Calculations on DyTlSe2 [R-3m, rhombohedral] with HISS yield a largest spin moment on one atom of 4.816 μB. With DFT (r2SCAN), we obtain for the (100) surface of Cs2AuMnBr6 [I4/mmm, tetragonal] (film thickness 7.7 Å) a largest spin moment on one atom of 3.936 μB. With DFT (PBEsol), we obtain for a neutral H_i center in rhombohedral ScF3 [R-3c, rhombohedral] (32 atoms per supercell) (remark: doubtful) a largest spin moment on one atom of 0.831 μB. With hybrid DFT (HSE06), we obtain for RuNbO4 [I41md, tetragonal] a largest spin moment on one atom of 0.695 μB. Calculations on an atomically thin sheet of Hf3V2S10 [C2/m, monoclinic] (1-layer-thick film) with HSE06+D3(BJ) yield a largest spin moment on one atom of 1.090 μB. With DFT (PBEsol), we obtain for Cs2KMoBr4Cl2 [I4/mmm, tetragonal] a largest spin moment on one atom of 1.900 μB. With DFT (r2SCAN), we obtain for FeAsO4 [Pmn21, orthorhombic] (remark: not the ground state) a largest spin moment on one atom of 4.156 μB. Experimentally, FeAsO4 (P21/c) has an ordered moment of 4.01 μB (for Fe, 4.2 K, time-of-flight neutron powder diffraction). With hybrid DFT (HSE06), we obtain for the (100) surface of Tl2MnSiSe4 [I-42m, tetragonal] (film thickness 11.9 Å) (remark: not the ground state) a largest spin moment on one atom of 4.568 μB. Calculations on the (100) surface of Cs2MnF2Cl4 [I4/mmm, tetragonal] (film thickness 13.8 Å) with hybrid DFT (HSE06) yield a largest spin moment on one atom of 2.835 μB. With hybrid DFT (HSE06), we obtain for the (010) surface of SrI2-type EuI2 (film thickness 14.8 Å) a largest spin moment on one atom of 6.979 μB. Calculations on the (001) surface of NiFe [I41/amd, tetragonal] (film thickness 12.4 Å) with HSE12s yield a largest spin moment on one atom of 3.486 μB. With hybrid DFT (HSE06), we obtain for NaLiReI6 [P312, trigonal] (remark: not the ground state) a largest spin moment on one atom of 2.296 μB. With DFT-LDA, we obtain for KCr5Se8 [C2/m, monoclinic] a largest spin moment on one atom of 3.346 μB. With LDA+U+SOC, we obtain for an atomically thin sheet of Mn2NiO8 [P-3, trigonal] (1-layer-thick film) a largest spin moment on one atom of 1.590 μB and a largest orbital moment on one atom, in size of 0.216 μB. With hybrid DFT (HSE06), we obtain for MgFeAlO4 [Imma, orthorhombic] (remark: not the ground state) a largest spin moment on one atom of 4.005 μB. Calculations on Ba3CoTa2O9 [P-3m1] with hybrid DFT (HSE06) yield a largest spin moment on one atom of 2.708 μB. Calculations on Mn4AlC2As [P-6m2, hexagonal] with hybrid DFT (HSE06) yield a largest spin moment on one atom of 2.845 μB. Calculations on Rb2ReCl6 [Fm-3m, cubic] with DFT (PBEsol) (remark: not the ground state) yield a largest spin moment on one atom of 1.915 μB. With DFT-LDA, we obtain for ScZnCrO4 [Imma, orthorhombic] a largest spin moment on one atom of 2.249 μB. Calculations on the (001) surface of NiTi2O5 [Cmcm, orthorhombic] (film thickness 4.9 Å) with HISS yield a largest spin moment on one atom of 1.758 μB. Calculations on V2WMoS8 [P-6m2, hexagonal] with HSE03 yield a largest spin moment on one atom of 1.081 μB. With TM, we obtain for the (110) surface of ZrMoO4 [I41/amd, tetragonal] (film thickness 5.3 Å) a largest spin moment on one atom of 1.712 μB. With DFT (r2SCAN), we obtain for SrCaCu2Cl8 [I422, tetragonal] a largest spin moment on one atom of 0.551 μB and a median energy of the optical transitions of 8.661 eV. Calculations on the (110) surface of Y2NiF8 [C2/m, monoclinic] (film thickness 5.5 Å) with DFT-LDA yield a largest spin moment on one atom of 1.675 μB.